Computed values

[r2SCAN meta-GGA] V₃W₁₃SnSb in I4mm: net magnetic moment μ = 0.00 μB/atom
[r²SCAN+rVV10] orthorhombic palladium diselenide in Pbca: mean atomic volume = 21.9 Å³ per atom [lab value: volume 21.20 Å³/atom (diffraction)]
[r2SCAN meta-GGA] Ni₂Pt₃Hg₂ in Cmmm: mean atomic volume = 15.8 Å³ per atom
[r²SCAN+U] alpha-cupric nitrate: bulk modulus B0 = 17 GPa
[band alignment in G0W0 (on r²SCAN's bands)] Nb3V5O20 in P4, (100) surface (remark: from the mean of two faces 0.4 eV apart; a learned potential puts a cut that couldn't be used 0.43 J/m² lower): quasiparticle ionisation energy (IE) from G_0W_0 = 9.09 eV, G0W0 electron affinity of the most stable surface = 6.07 eV
[HSE06 hybrid DFT] Sn3Ge(HPO3)4 in P1: theoretical band gap in the presence of spin-orbit coupling = 4.40 eV
[r2SCAN meta-GGA] Zr₄N in Cmce: shear modulus μ = 64 GPa, modulus of elasticity = 162 GPa
[r2SCAN meta-GGA] Mg₄MnTaN₆ in Cm: E_f = -0.97 eV/atom